First-principles data

LaVO4 (I41/a) was studied in DFT-HSE06, where its calculated band gap equals 4.79 eV. Experimentally, LaVO4 (monoclinic monazite, P21/c) has a band gap of 3.4 eV (powder, 300 K, diffuse reflectance).
rhombohedral Sr3Ga2As2S2 (R-3m) was studied in DFT-HSE06, where its calculated band gap equals 0.88 eV.
Within DFT-HSE06, orthorhombic ZnThSe3 (Cmcm) is found to have a calculated band gap of 1.50 eV.
orthorhombic Cu4TeS (C222_1) was studied in r2SCAN+rVV10, where its calculated band gap equals 0.35 eV.
Within DFT-r2SCAN, orthorhombic Ga2GeO5 (Pnma) is found to have a calculated band gap of 3.22 eV.
Within DD-r2SCANH with spin-orbit coupling, orthorhombic Ag2S3 (Fdd2) is found to have a calculated band gap of 1.88 eV.
Within DFT-HSE06, monoclinic InGaAl2O6 (C2/c) is found to have a calculated band gap of 3.54 eV.
rhombohedral PdGeTe3 (R-3m) was studied in DFT-HSE06, where its calculated band gap equals 0.00 eV.
CdZn3(OH)Se3Cl (P21/m) was studied in HSE06+D3, where its calculated band gap equals 2.54 eV.
triclinic MgHg2Cd8TcS12 (P1) was studied in r2SCAN+rVV10, where its calculated band gap equals 0.57 eV.
Within HSEsol, monoclinic ThZrO4 (P2/c) is found to have a calculated band gap of 6.02 eV.
Within DFT-HSE06, π-lutetium orthoborate is found to have a calculated band gap of 7.38 eV.
Within DFT-HSE06, HgXe35 (P-6m2) is found to have a calculated band gap of 5.95 eV.
orthorhombic NaLaTi2O6 (sodium lanthanum titanate) (Cmmm) was studied in DD-RSH-CAM with spin-orbit coupling, where its calculated band gap equals 4.69 eV.
monoclinic SrCa2GeS4 (Cm) (start: r²SCAN) was studied in GW (G₀W₀@r2SCAN), where its calculated band gap equals 2.32 eV.
orthorhombic GaSbSe (Pbam) was studied in r2SCAN+D4, where its calculated band gap equals 1.39 eV.
Within DFT-HSE06, monoclinic Zr6Mo12O47Se (Cm) is found to have a calculated band gap of 2.86 eV.
Within DFT-HSE06, Y4C7 (P21/c) is found to have a calculated band gap of 1.19 eV.
monoclinic Dy10TiSi9O34 (Cm) was studied in DFT-HSE06 (remark: 4f levels left out), where its calculated band gap equals 5.02 eV.
Within DFT-HSE06, monoclinic Na2Cd3SnO6 (C2/m) is found to have a calculated band gap of 2.27 eV.
Within an optimally tuned hybrid, Al6F19 (P1) is found to have a calculated band gap of 11.38 eV.
Within G₀W₀@HSE06 with spin-orbit coupling, trigonal Bi8Mo7Se14S12 (P3) (start: HSE06) is found to have a calculated band gap of 0.38 eV.
Within r2SCANh, ZnTa2O6 (P321) is found to have a calculated band gap of 4.75 eV. Measurements on ZnTa2O6 (Pbcn) find a band gap of 4.36 eV.
Within DFT-r2SCAN, rhombohedral EuGe26Si26Se (R3m) is found to have a calculated band gap of 0.00 eV.
Within DFT-r2SCAN, Ho3YBe4Si4 (P-3m1) (remark: 4f levels left out) is found to have a calculated band gap of 0.00 eV.
Within r2SCAN+rVV10, cubic LiTaIrGa (F-43m) is found to have a calculated band gap of 1.06 eV.
orthorhombic CaCr2O4 (calcium chromite) (Cmcm) was studied in DFT-HSE06, where its calculated band gap equals 3.89 eV.
Na2ScIO6 (R-3) was studied in DFT-HSE06, where its calculated band gap equals 4.29 eV.
Within DFT-r2SCAN, cubic Sr3Nb4O12 (Im-3) is found to have a calculated band gap of 0.00 eV.
Within DFT-HSE06, rhombohedral Ca3SnBr8 (R-3m) is found to have a calculated band gap of 3.06 eV.
tetragonal BaMn2Sb2 (I4/mmm) was studied in DFT-HSE06, where its calculated band gap equals 0.78 eV. When BaMn2Sb2 (I4/mmm) is measured, the band gap is 0.41 eV (tetragonal ThCr2Si2-type, four-probe electrical resistivity).
TaO(PO4) (P4/n) was studied in evGW0, where its calculated band gap equals 6.73 eV.